DFT results

1. monoclinic Nb2CN (Pm), ε_biax = -2% in the (100) plane: PBEsol average volume per atom 10.5 Å^3/atom
2. hexagonal SiO2 (P6_222), at a pressure of 10 GPa: LDA average volume per atom 12.4 Å^3/atom [expt.: SiO2 (P6222) at ambient pressure: volume = 13.23 Å³/atom (diffraction)]
3. trigonal CdZnSSe (P3m1), ε_biax = -1.2% in the (0001) plane: PBE+D3(BJ) average volume per atom 23.4 Å^3/atom
4. Sn3S5Se (P3m1), at 0.5 GPa: r2SCAN+rVV10 average volume per atom 23.1 Å^3/atom
5. trigonal Hf2WMo3N6 (P3m1): PBEsol average volume per atom 10.4 Å^3/atom
6. rhombohedral Mn2ZrTiO6 (R3), ε_biax = +2.4% in the (0001) plane: MACE-MPA-0 (machine-learned potential) (remark: not the ground state) average volume per atom 12.5 Å^3/atom
7. tetragonal BaSrRuTiO6 (P4_2/mmc): MACE-MPA-0 (machine-learned potential) average volume per atom 12.9 Å^3/atom
8. monoclinic LiCa4GaAs4 (Cm): PET-OMat-S (machine-learned potential) average volume per atom 24.6 Å^3/atom